DFT results

r²SCAN+rVV10 run on UNaCl₄ (C2/m) finished: m_e*[100] = 0.90 m_0, b-axis electron effective mass = 1.2 m_0
r²SCAN run on ZnAuCa₂ (P2₁/m) finished: imaginary part of the interband dielectric function at 0.5 eV = 67, imaginary part of the interband dielectric function at 0.75 eV = 40, imaginary part of the interband dielectric function at 1 eV = 23, imaginary part of the interband dielectric function at 1.25 eV = 17, imaginary part of the interband dielectric function at 1.5 eV = 14, imaginary part of the interband dielectric function at 2 eV = 6.5
r²SCAN+rVV10 run on Bi₂MnCa (P4/nmm) finished: maximum spin moment within an atomic sphere = 4.23 Bohr magnetons [measured: ordered moment = 3.68 μB (single crystal, for Mn, 50 K, single-crystal neutron diffraction)]
r²SCAN run on SnCdLu (I4/mmm) finished: CIE L* = 78, CIELAB a* = -3, yellowness (b*) = -1, chroma in the CIE L*a*b* colour space = 3